Task: estimate the PBEsol result for monoclinic CsNaSn$_2$O$_3$ (C2).
Answer: volume 23.9 Å³/atom

Q: What does r²SCAN give for beta-W?
A: The volume is 16.2 Å³/atom.
In the lab, W (Pm-3n) shows a volume of 16.42 Å³/atom (diffraction).

Task: estimate the LDA result for tetragonal VIr$_2$Rh (P4/mmm) (biaxial ε$_∥$ = -2%, (110) plane).
Answer: volume 12.9 Å³/atom

Task: estimate the PET-OMat-S (machine-learned potential) result for Y4Co2Pt2BC (I4/mmm).
Answer: volume 18.2 Å³/atom

Task: estimate the PBEsol result for trigonal Pd$_2$AuAgSn (P3m1).
Answer: volume 18.4 Å³/atom

Task: estimate the PET-OMat-S (machine-learned potential) result for trigonal Ta$_2$W$_2$MoN$_5$ (P3m1) (+1.6% [0001] uniaxial strain).
Answer: volume 10.7 Å³/atom

Task: estimate the r²SCAN result for monoclinic K$_2$NaH$_2$F (Cm).
Answer: volume 18.4 Å³/atom

Q: What does r2SCAN+rVV10 give for monoclinic BiSb$_3$Se$_4$Te$_2$ (Pm)?
A: The volume is 29.6 Å³/atom.